Simulation summary

Within MN15, Cl9Cs5Nb2S4 [Immm, No. 71] is found to have a computed widest gap near the Fermi level of 4.702 eV and a computed gap between filled and empty levels of 4.702 eV.

Within DFT (PBEsol), a neutral Ga-on-In antisite (site 1 of 2) in In2Ga3Al3P8 [Pm] (32-atom cell) is found to have a computed widest gap near the Fermi level of 1.290 eV and a computed gap between filled and empty levels of 1.290 eV.

Within HSE06 hybrid DFT, scandium substituting for lanthanum (ScLa) in orthorhombic GaLaO3 (1 in 8) is found to have a computed widest gap near the Fermi level of 5.410 eV and a computed gap between filled and empty levels of 5.410 eV. Experimentally, undoped GaLaO3 (Pnma) has a band gap of 4.4 eV.

Within RS-DDH, a neutral helium interstitial (He_i) in X2-O5Sc2Si (32-atom cell) is found to have a computed widest gap near the Fermi level of 7.169 eV and a computed gap between filled and empty levels of 7.169 eV.